Computed values

We ran r2SCAN on HfO2: the (−111) surface of monoclinic HfO2 with 5 F and 1 H added, and 2 O removed, structure 5d88cf and found that its energy from the start is -0.22 eV.
When rosiaite (lead metaantimonate) is calculated with HSE06+D3, the calculated band gap is 3.40 eV. In experiments on PbSb2O6 (P-31m), the optical gap is 3.54 eV (taking the edge as indirect, at an unstated temperature, by diffuse reflectance, on a powder).
When Sc2In2Ti3N4 (R-3m, No. 166) is calculated with r2SCAN, the net moment is 0.00 μB/atom.
We ran PBE on the (001) surface of BaSrIrAg (Pmmn) and found that its work function is 2.19 eV.
We ran r2SCAN on NaLa2H2S2 (R-3m, No. 166) and found that its density is 4.13 g/cm³, its cohesive energy is 4.30 eV/atom and its states at Fermi level is 0.333 per eV per atom.
When WSiO5 (P321, No. 150) is calculated with HSE06, the calculated band gap is 3.68 eV.
When PdPtIn (C2/m) is calculated with r2SCAN, the energy of formation is -0.52 eV/atom.
We ran PBE on CsThRu4As4 (P4/mmm, No. 123) and found that its volume is 21.9 Å³/atom.
When the (103) facet of niobium monophosphide (NbP) (I4_1md, No. 109) is calculated with r2SCAN, the surface energy is 2.30 J/m2.
We ran r2SCAN on HfGeTe (P4/nmm) and found that its volume is 23.8 Å³/atom. When it is measured, the volume is 21.22 Å³/atom (diffraction).
When Pd2As (P-62m) is calculated with r2SCAN, the density is 10.19 g/cm³, the energy above competing phases is 14 meV/atom, the cohesive energy is 4.05 eV/atom and the states at Fermi level is 0.54 per eV per atom. Experimentally, it has a density of 10.44 g/cm³ (β, Fe2P type (C22), X-ray density).
We ran r2SCAN on orthorhombic silicon(IV) sulfide (Ibam, No. 72) and found that its net moment is 0.00 μB/atom.